Calculated properties

At the TASK level, C22H24Te4 (space group P-1, no. 2) shows a hole mass (harmonic mean over directions) of 3.575 m_e.
According to rVV10, IrTeBr (space group Pmmn) has a computed band gap of 0.00 eV.
As measured, unstrained Bi3Se4 (R-3m) has a volume of 29.67 Å³/atom (diffraction). According to r2SCAN+D3(BJ), Bi3Se4 (space group R-3m) (-1% uniaxial strain along [0001]) has a volume of 28.9 Å³ per atom.
At the DFT (PBEsol) level, MgZrCoIn (space group P4222, no. 93) shows a formation energy of -0.02 eV per atom.
At the r2SCAN+D3(BJ) level, C15H15N3O2 (space group P-1, no. 2) (pressurized to 4 GPa) shows a mean electron effective mass of 1.85 electron masses.
According to rVV10, C2N2O6S2 (space group C2/c, no. 15) (pressurized to 3 GPa) has a volume of 11.5 Å³ per atom.
At the DFT (r2SCAN) level, Hf3Mn2Pd (space group P4/mmm, no. 123) ((110) plane strained biaxially by +1%) shows a computed band gap of 0.00 eV.
As measured, Mg2GeO4 (olivine structure, Pnma) has a longitudinal speed of sound of 7.4 km/s (polycrystal, bulk density 4.028 g/cm3). As measured, Mg2GeO4 (spinel, Fd-3m) has a shear modulus of 110 GPa (single crystal, 298 K). According to DFT (PBEsol), Mg2GeO4 (magnesium orthogermanate) (space group C2/m, no. 12) has a shear modulus (Hill average) of 69.55 GPa, a Young's modulus (Hill average) of 180.4 GPa, a median energy of the optical transitions of 9.984 eV, a Poisson's ratio (Hill average) of 0.297 and a longitudinal speed of sound in a polycrystal of 7.378 km/s.
According to PBEsol+SOC, MnIrCoPb (space group F-43m, no. 216) has a net magnetic moment of 1.26 μB per atom.
At the EAM (force field) level, Co3Pt2Cu2 (space group C2/m, no. 12) shows a volume of 12.0 Å³ per atom.
According to DFT (LDA), Na3LiSe4 (space group Amm2, no. 38) (remark: doubtful: it includes the strain energy of another functional's geometry) has a formation energy of -0.69 eV per atom.
At the DFT (PBEsol) level, SnS2 (tin(IV) sulfide) (space group Fd-3m, no. 227) shows a mean electron effective mass of 0.40 electron masses.
In experiments on Mo2N (I41/amd), the volume is 11.76 Å³/atom (diffraction). According to DFT (r2SCAN), Mo2N (dimolybdenum nitride) (space group P42/mnm, no. 136) has a volume of 12.4 Å³ per atom.
At the DFT (PBEsol) level, Pb2CdSSe2 (space group I4mm, no. 107) ((001) plane strained biaxially by -0.8%) shows a volume of 25.2 Å³ per atom.
According to hybrid DFT (HSE06), Ti2NbSiGe5 (space group C2, no. 5) has a volume of 15.4 Å³ per atom.
At the HSE06+D3(BJ) level, C2H4Sb4 (space group Cc, no. 9) (pressurized to 1.5 GPa) shows a computed smallest direct gap of 0.882 eV.
At the PET-OMAD-S (machine-learned potential) level, In6AlSb7 (space group R3m) (+1% uniaxial strain along [0001]) shows a volume of 34.0 Å³ per atom.
According to DFT (PBEsol), BaPd2Zn (space group Pmmn, no. 59) has a bulk modulus of 50 GPa.
According to PET-OMat-S (machine-learned potential), Co4Pd (space group I4/mmm) has a lowest optical phonon at the zone centre (negative if imaginary) of 107.4 cm⁻¹.
At the PET-OMat-S (machine-learned potential) level, Zr3TiNb2Ge4 (space group Amm2, no. 38) (+6.75% shear deformation between [001] and [010]) shows an energy relative to the unstrained cell of 20.44 meV/atom and a shear stress of 5.827 GPa.
At the PBEsol+DMFT level, CoNi2 (space group P-3m1, no. 164) shows a largest lasting moment of a d shell in the paramagnet of 0.938 μB, a largest instantaneous moment of a d shell of 1.655 μB and a mass enhancement of the quasiparticles of 2.292.
According to RS-DDH, Rb2TlPO4 (space group Imm2) (on the lattice of K2TlPO4) has a computed band gap of 6.25 eV.
At the DFT (r2SCAN) level, Ti5Cu3Ga2 (space group P3m1, no. 156) shows a density of states within about 0.2 eV of the Fermi level of 0.604 states/eV per atom, a spin polarisation near the Fermi level of 2.82 % and a largest spin moment on one atom of 0.513 μB.
According to MACE-MPA-0 (machine-learned potential), VNi7 (space group P-6m2) has a bulk modulus of 212 GPa.